DFT results

Compound  Space group  System  Method  Remark  Ionization energy [eV]  measured
LaI3  Cmcm  sheet, 2 layers  HISS  -  6.91  -
tetragonal Ca$_3$SnSe$_4$ (110)  P4/mmm  5.9 Å thick film  DFT-PBEsol  -  4.21  -
trigonal Li$_2$PtBr$_6$  P-31m  freestanding sheet, 2L  rVV10  -  6.99  -
monoclinic Mg$_2$C$_3$ (dimagnesium tricarbide)  C2/m  (010) surface, 9.3 Å thick film  hybrid DFT (HSE06)  -  4.60  -
TlCO2H  -  (001) surface slab, thickness ≈ 9 Å, Se substituted for the outermost O  hybrid DFT (HSE06)  -  6.18  -
monoclinic Bi$_2$Sb$_2$STe$_5$  P2/m  freestanding sheet, 1 monolayer  r²SCAN+rVV10  -  5.31  -
trigonal RbTlZn$_2$Sb$_2$ (11-20)  P-3m1  6.8 Å thick film  DFT (r2SCAN)  -  3.86  -
triclinic PdSeICl  P-1  freestanding sheet, 2L  HSEsol  doubtful: the cells may differ in a second way, such as a distortion that only some of them made, so their differences needn't come from the stated change  6.40  -
monoclinic Cd$_4$HgSeTe$_4$ (010)  Cm  9.1 Å thick film  hybrid DFT (HSE06)  -  5.74  -
trigonal InAlNSb (11-20)  P3m1  7.8 Å thick film  hybrid DFT (HSE06)  doubtful: this k-mesh is coarse for a metal  4.96  -
orthorhombic CdZnS$_2$ (110)  Pmn2$_1$  13.7 Å thick film  N12-SX  -  6.43  -
monoclinic CdHgTe$_2$  P2$_1$/c  freestanding sheet, 2L  rVV10  -  5.42  -
monoclinic InGa$_5$Te$_4$S$_2$  Cm  freestanding sheet, 1 monolayer  HISS  doubtful  6.05  -
BaAl2S4  -  (100) film, about 8 Å thick (on the ordered crystal's own axes), with O for the outermost S  DFT (r2SCAN)  -  5.76  -
monoclinic SiGe (010)  Cm  film thickness: 7.9 Å, termination: H  HSE06@PBE  -  4.93  -
trigonal Hf$_3$S$_4$Se$_2$  P31m  freestanding sheet, 2L  r²SCAN+D3(BJ)  doubtful  6.29  -
monoclinic SnI$_2$ (stannous iodide)  C2/m  freestanding sheet, 1 monolayer  rVV10  -  6.06  SnI2 (C2/m): ionisation energy = 5.64 eV (film, UPS)
orthorhombic RbUAuSe$_3$ (110)  Cmcm  4.0 Å thick film  DFT-PBEsol  -  3.69  -
rhombohedral K$_4$ZnSb$_2$ (10-10)  R-3m  8.6 Å thick film  r²SCAN+D3(BJ)  -  2.34  -
beta-strontium hafnium sulfide (100)  -  3.5 Å thick film  HISS+SOC  -  6.01  -
tetragonal MgZrNi$_2$Bi$_2$ (110)  I-42d  4.4 Å thick film  vdW-DF3-opt2  -  4.19  -
monoclinic In$_2$Al$_3$P$_4$Sb (010)  Cm  4.1 Å thick film  DFT (r2SCAN)  -  5.78  -
trigonal LaHfSbO$_6$ (11-20)  P312  8.1 Å thick film  DFT (r2SCAN)  -  6.97  -
zinc-blende lithium chloride (110)  -  3.8 Å thick film  DFT (r2SCAN)  -  8.13  -
monoclinic SrScCuTe$_3$ (010)  P2$_1$/m  10.5 Å thick film  DFT-PBEsol  -  4.54  -
monoclinic Hf$_2$SSe$_3$  P2/m  freestanding sheet, 2L  HSE06+D3  -  6.21  -
monoclinic Zn$_2$Ge$_3$O$_8$ (100)  C2/m  9.6 Å thick film  DFT-PBEsol  -  6.61  -
orthorhombic LuScO$_3$ (lutetium scandium oxide)  Pnma  (100) surface, 5.6 Å thick film  hybrid DFT (HSE06)  -  6.60  -
trigonal InSnSe$_3$  P-31m  freestanding sheet, 2L  HSE06+D3  -  6.07  -
orthorhombic InGeI$_3$ (110)  Cmcm  8.3 Å thick film  DFT (r2SCAN)  -  5.79  -
rhombohedral Po$_3$Bi$_2$  R-3m  freestanding sheet, 2L  HSEsol  -  5.00  -
monoclinic MoGaO$_3$ (110)  C2/c  13.4 Å thick film  r²SCAN+rVV10  not the ground state  4.48  -